First-principles data

1. orthorhombic tungsten ditelluride, two-dimensional structure, 2 layers thick: rVV10 workfunction 4.54 eV; vs lab value: WTe2 (Pmn21): work function 4.9 eV ((001) face, laser ARPES)
2. orthorhombic tantalum tungsten selenide TaW3Se8 in Pmm2, neutral native tungsten interstitial (W(i)), periodic cell with 24 atoms: PBE+D3(BJ) DOS within ~0.4 eV of EF 0.238 states/eV per atom
3. C54 titanium digermanide (001) surface in Fddd, 10.9-Å-thick slab: DFT (LDA) (remark: doubtful: it includes the strain energy of another functional's geometry) surface energy σ 1.93 J m⁻²
4. Al2PAs in R3m, (11-20) surface, 13.8 Å film: PW91 (remark: doubtful: it includes the strain energy of another functional's geometry) surface energy σ 0.80 J m⁻²
5. β-gallium oxide: HSE06@PBE calculated VBM–CBM gap 4.01 eV; vs lab value: band gap 4.9 eV (direct)
6. orthorhombic HfMo intermetallic in Cmmm, (010) facet, 9.8-Å-thick slab: optB86b-vdW workfunction 4.26 eV
7. tetragonal ordered Hf0.5Zr0.5O2 in I4_1/a: DFT (r2SCAN) (remark: doubtful) directionally averaged hole effective mass (harmonic mean) 1.262 m0
8. CsCl-type SiCo, lithium substitutional on cobalt (Li(Co)), site fraction 1/16: DFT (PBE) a 2.788 Å, average nearest-neighbor distance at the 8-coordinate dopant site 2.441 Å, ΔV_atom/V_atom 0.306 %